First-principles data

Formula, Space group, System, lab value, Functional, Remark, Cell volume per atom [Å3/atom]
FeGaAl, I4mm, at 6 GPa, -, HSE, -, 12.0
tetragonal Cu₃Al₃SiSe₈, #81, -, -, GGA-PBEsol, -, 21.8
rock-salt LiCl, Fm-3m, -, volume = 17.00 Å³/atom (diffraction), LDA, -, 15.3
rhombohedral LaY₂B₆, #166, +3% isotropic strain within the (0001) plane, -, r²SCAN, -, 13.4
rhombohedral ordered Ta₀.₂Nb₀.₈P, #166, pressure: 6 GPa, -, GGA-PBEsol, -, 15.3
rhombohedral Hf₆NO, #148, -, -, GGA-PBEsol, -, 16.9
rhombohedral SnPb₄Se₅, #166, -1.2% uniaxial strain parallel to [11̄00], -, PET-MAD-S 1.6 (machine-learned potential), -, 29.1
tetragonal CoCuAuNi₂, #99, -, -, HSE, doubtful: the cell isn't fully relaxed, 13.3
Li2ZnGeSe4, Pmn21, -, "Li2ZnGeSe4 (Pc): volume = 23.15 Å³/atom (296 K, diffraction)", r²SCAN, -, 23.3
Ba2LaTaO6, P21/c, -, -, GGA-PBEsol, -, 15.9
cubic ReFeRhGe, #216, -, -, mBEEF, doubtful, 13.4
tetragonal ordered Cd₀.₂Hg₀.₈Se, #82, -, -, GGA-PBEsol, -, 28.9
monoclinic ordered ZnS₀.₅Se₀.₂₅Te₀.₂₅, #6, -0.8% isotropic strain within the (001) plane, -, GGA-PBEsol, -, 21.9
rhombohedral NaBrF₂, #166, pressure: 10 GPa, -, r²SCAN, -, 14.7
CBrN, P4/nmm, -, -, r2SCAN+D3(BJ), -, 22.6
Ni4P2O9, Pnma, -, -, GGA-PBEsol, doubtful, 11.0
tetragonal La₂Rh₄CoAs₃, #115, -, -, GGA-PBEsol, -, 17.7
ZrAu2Al, P63/mmc, -0.8% biaxial strain in the (0001) plane, -, SOGGA, -, 17.8
hexagonal Ti₂Sn, #194, -1.2% isotropic strain within the (101̄0) plane, unstrained Ti2Sn (P63/mmc): volume = 17.81 Å³/atom (diffraction), r²SCAN, -, 17.9
In2AlAs3, I4/mmm, -, -, MACE-MPA-0 (machine-learned potential), -, 21.9
monoclinic Sn₄Ge₂S₃Te₃, #10, pressure: 6 GPa, -, r²SCAN, -, 24.6
monoclinic ordered Y₂Co₂In₀.₅Ga₀.₅, #5, "spin-polarized, FM", -, HISS, doubtful, 21.3
monoclinic Pd₃Ni₂, #15, "spin-polarized, FM", -, GGA-PBEsol, -, 13.1
Ni3Au2AgPb2, Amm2, -, -, r²SCAN, -, 18.4
orthorhombic TaMnNi₅Rh, #47, +0.8% uniaxial strain parallel to [010], -, GGA-PBEsol, -, 11.9
cubic PbTiSe₃, #221, -, -, GGA-PBEsol, -, 24.0
trigonal MgCdZn₄Se₆, #156, -0.75% uniaxial strain parallel to [11̄00], -, GGA-PBEsol, -, 23.9
hexagonal CaNiSi₂, #194, -, -, TM, -, 16.8
PtCoNiSi6, Imm2, -, -, MACE-MPA-0 (machine-learned potential), -, 14.2
monoclinic Ba₄RuAu, #12, -, -, r²SCAN, -, 44.5
SnHg3S4, Fmm2, -, -, GGA-PBEsol, -, 27.2
Cu8Si, I4/mmm, -, -, r²SCAN, -, 11.6